Calculations on Y4BiSbSe2 [P2/m] with r2SCAN+rVV10 yield an ε2^inter(3 eV) of 10 and an ε2^inter(5 eV) of 9.3.
Calculations on Lu211 [Pnma, no. 62] with r2SCAN+U yield a V/N of 13.1 Å³ per atom. Experimentally, BaLu2CuO5 (Pnma) has a volume of 13.18 Å³/atom (diffraction).